Simulation summary

r2SCAN+rVV10 gives TiNa₂S₃ [Imm2, #44] a volume of 20.0 Å³/atom. r2SCAN+D4 predicts that BiCl₃ [Pnma, #62] has a volume of 26.6 Å³/atom. Experimentally, BiCl3 (Pna21) has a volume of 27.58 Å³/atom (diffraction). r²SCAN gives zeta-V₂O₅ a volume of 12.5 Å³/atom. Measurements on V2O5 (Pmmn) find a volume of 12.91 Å³/atom (diffraction). r²SCAN gives Bi₂Pd₂Rb [I4/mmm, #139] a theoretical band gap of 0.00 eV. Boltzmann equation in r2SCAN+rVV10 predicts that LaCuSe2 [P21/c] (temperature: 300) has a mean lattice thermal conductivity in r2SCAN with dispersion forces at 300 K of 1.60 W/(m K), a lattice thermal conductivity in its worst direction at 300 K by the Boltzmann equation in r2SCAN of 1.39 W/(m K), a ratio of the best direction's lattice thermal conductivity to the worst's at 300 K by the Boltzmann equation in r2SCAN of 1.30, a mean width of the phonons, as a share of their frequency, at 300 K by the Boltzmann equation in r2SCAN of 4.9 % and a share of the lattice thermal conductivity that is tunnelling between modes at 300 K by the Boltzmann equation in r2SCAN of 14 %. HSE gives tetragonal AuCsCl₃ perovskite [I4/mmm, #139] a theoretical band gap of 0.99 eV. r²SCAN gives MgCoSi [P4/nmm] a resistivity at 300 K of a square wire 8 nm wide in r2SCAN of 26.1 μΩ cm. r²SCAN gives BiLaOSe₂ [P4/nmm, #129] a density of 6.85 g/cm³, an energy above competing phases of -5 meV/atom and a cohesive energy of 4.74 eV/atom. r²SCAN predicts that BeFe₂ [I4/mmm, #139] has a formation energy of 0.00 eV/atom. r2SCAN+rVV10 gives AuK₂P [Cmcm, #63] a density of 4.67 g/cm³, an energy above competing phases of -63 meV/atom and a cohesive energy of 2.88 eV/atom. r²SCAN gives orthorhombic Ca₂Si a volume of 27.5 Å³/atom. r²SCAN predicts that Li6SrIr [R-3m] has a formation energy of 0.01 eV/atom. evGW0 gives spinel Sc₂ZnS₄ a theoretical band gap of 2.17 eV. As measured, Sc2ZnS4 (Fd-3m) has a band gap of 2.07 eV (powder, diffuse reflectance). r2SCAN+rVV10 with independent particles and HSE06's gap, where absorption reaches 1 per μm predicts that RbCuZnI6 [P2] (remark: by direct transitions alone, 0.09 eV above the indirect gap) has a photon energy at which absorption reaches 1 per μm of 1.66 eV. r²SCAN predicts that Re₂WRb₄O₁₂ [C2, #5] has a density of 4.57 g/cm³, an energy above competing phases of 36 meV/atom and a cohesive energy of 5.29 eV/atom. HSE predicts that Mg₇H₁₀F₄ [C2/m, #12] has a volume of 15.7 Å³/atom. r²SCAN predicts that WPt [Pmma] has a density of 20.63 g/cm³, a cohesive energy of 7.07 eV/atom and a states at Fermi level of 0.595 per eV per atom. r2SCAN+rVV10 predicts that In2HfBr6 [P-3] has a formation energy of -1.23 eV/atom. r²SCAN gives SnMgBaK₃ [P3m1, #156] a formation energy of -0.28 eV/atom. r²SCAN gives IrLi₂Si [F4̄3m, #216] a resistivity at 300 K of 9.0 μΩ cm. r²SCAN predicts that In₂Mg [Cmmm, #65] has a volume of 23.8 Å³/atom. r²SCAN gives WOBr₂ [C2/m, #12] a width of the clear window above the lowest plasmon of 0.66 eV, a width of the hyperbolic range of photon energy of 2.03 eV, a chroma C* of 26, a lightness L* of 63, a redness a* of 6 and a yellowness b* of 26. r2SCAN+rVV10 gives AlTl₂NaF₆ [Fm3̄m, #225] a magnetic moment of 0.00 μB/atom. r2SCAN+rVV10 predicts that IrMoB₂ [Imm2, #44] has a volume of 10.7 Å³/atom.